[r2SCAN+D4] AuAlS2 (Ibam): cell volume per atom = 21.6 Å3/atom
[optB86b-vdW] PbHgO2 (R-3m): cell volume per atom = 20.8 Å3/atom
[PBE] SrAg2Bi2 (P4/nmm): cell volume per atom = 29.1 Å3/atom
[r2SCAN+rVV10] Hf2NCl2 (R-3m): cell volume per atom = 17.3 Å3/atom
[r2SCAN+rVV10] K2MoCl6 (I4/mmm): cell volume per atom = 25.7 Å3/atom; vs measured: K2MoCl6 (Fm-3m): volume 26.55 Å³/atom (diffraction)
[r²SCAN] RbGaO2 (Cmce): cell volume per atom = 17.5 Å3/atom
[PBEsol] YCuPb (P63mc): cell volume per atom = 21.7 Å3/atom
[r²SCAN] MgTi4C2S (R-3m): cell volume per atom = 13.9 Å3/atom
[r²SCAN] CaYAu2 (Fm-3m): cell volume per atom = 23.0 Å3/atom
[r2SCAN+rVV10] LiSr2TcH6 (Fm-3m): cell volume per atom = 11.0 Å3/atom
[HSE06] HgTaO3 (Amm2): cell volume per atom = 12.9 Å3/atom
[PBE] BaGaPbH (P3m1): cell volume per atom = 25.8 Å3/atom
[r²SCAN] Sn12As2P7 (P3m1): cell volume per atom = 23.7 Å3/atom
[r2SCAN+rVV10] CsBa2Br4Cl (I4/mcm): cell volume per atom = 35.4 Å3/atom
[r²SCAN] KGaSn2O6 (C2/m): cell volume per atom = 14.1 Å3/atom
[r²SCAN] fluorite-type PtAl2: cell volume per atom = 17.2 Å3/atom; vs measured: volume 17.20 Å³/atom (diffraction)
[r2SCAN+rVV10] Sn2SiF8 (C2): cell volume per atom = 13.6 Å3/atom
[r²SCAN] LiIrSn4 (I4/mcm): cell volume per atom = 20.8 Å3/atom; vs measured: volume 20.35 Å³/atom (diffraction)
[r²SCAN] Zr2CBi (P63/mmc): cell volume per atom = 18.8 Å3/atom
[rev-vdW-DF2] Li3SbS4 (Pmn21): cell volume per atom = 21.8 Å3/atom
[optB86b-vdW] Li4ZnN2 (Immm): cell volume per atom = 13.1 Å3/atom
[r²SCAN] Na8Pd3As (R-3m): cell volume per atom = 23.6 Å3/atom
[r²SCAN] Li4Ti11B6O12 (P21/m): cell volume per atom = 8.9 Å3/atom
[r²SCAN] CaAuIn2 (Cmcm): cell volume per atom = 23.6 Å3/atom; vs measured: volume 23.29 Å³/atom (diffraction)